DFT results

[r2SCAN+rVV10] Ba2GaBiP (10-1) in P2_1/m, outermost layer Bi, subsurface Ba: Bi surface-atom displacement along the outward normal, referenced to the slab center = -0.07 Å
[DFT-r2SCAN] Ca3Pt4Si4 (011) in Immm, outermost layer Ca, subsurface Ca and Pt: work function = 2.47 eV
[r2SCAN with HSE06 band edges] MgMoO4·H2O in P-1, O-site F, site 2i at 0.14 0.63 0.83, in the growth that favours it most: defect formation energy at the valence band maximum (q = +1) = -2.04 eV, defect formation energy at the valence band maximum (q = 0) = 1.96 eV, defect formation energy at the valence band maximum (q = -1) = 7.69 eV
[DFT-HSE06] WZ indium(III) phosphide (11-20), outermost layer InP, subsurface InP, from the bulk band edges: electron affinity χ = 4.00 eV; vs experimental value: InP (cubic, F-43m): electron affinity = 4.38 eV
[DFT-HSE06] cuprite (copper(I) oxide), Cu vacancy complexed with a Cu vacancy: binding energy ((V_Cu–V_Cu) (q = -2) formed from V_Cu (q = -1) + V_Cu (q = -1), positive = bound) = -0.40 eV
[DFT-HSE06] CaSe0.5Mo0.5O4 in I4_1/a, random substitutional alloy: calculated band gap including spin-orbit coupling = 5.17 eV
[DFT-r2SCAN] CuAl (100) in Pnma, outermost layer Al, subsurface Cu: tensile surface stress τ averaged over in-plane directions = -0.5 N/m
[DFT-HSE06] InTiVF6 in C2/c, (001) surface, ending in half a plane of In over 3 F, from the bulk band edges: electron affinity χ = 2.03 eV
[DFT-r2SCAN] C15 ThMg2 (100), outermost layer half a layer of Mg, subsurface Th: Mg surface-atom displacement along the outward normal, referenced to the slab center = -0.05 Å
[r2SCAN+rVV10] In2SbAs in P-4m2, (001) surface, ending in half a plane of In over As and, on the other side, ending in half a plane of In over Sb: mean surface energy γ = 0.74 J m-2, mean tensile surface stress averaged over in-plane directions = 0.4 N/m
[DFT-HSE06] YOF in R-3m, Co migration by the interstitial mechanism, rhombohedral, charge +1, unpaired electrons: 2 (remark: In r2SCAN the search met a form with two or more host atoms on other elements' sites, 1.6 eV under the path's top): E_mig within the (0 0 1) plane = 2.14 eV
[DFT-HSE06] 4H-SiC in P63mc, Cl on C's site next to interstitial F (remark: shallow levels aren't counted): highest stable charge state q_max = 2 e, lowest stable charge state q_min = -1 e
[r2SCAN+rVV10 on a learned potential's paths] K2AuSb in Cmcm, K migration by the interstitial mechanism, charge: 1, path: the easiest: activation energy for migration = 0.04 eV
[r2SCAN with HSE06 band edges] BiGaTeO6 in P312, O vacancy, in the growth that favours it most (remark: further charges may be stable): formation energy with the Fermi level at midgap = 1.38 eV
[r2SCAN+rVV10] Sb2S1.875Se1.125 in Pnma, random substitutional alloy: average nearest-neighbor distance d(Sb–S) = 2.58 Å, average nearest-neighbor distance d(Sb–Se) = 2.70 Å
[DFT-HSE06] AgIn0.5Ga0.5Te2 in I-42d, random alloy: calculated bandgap energy = 1.09 eV; vs experimental value: AgIn0.5Ga0.5Te2 (alloy, I-42d): band gap = 1.14 eV (film, optical absorption)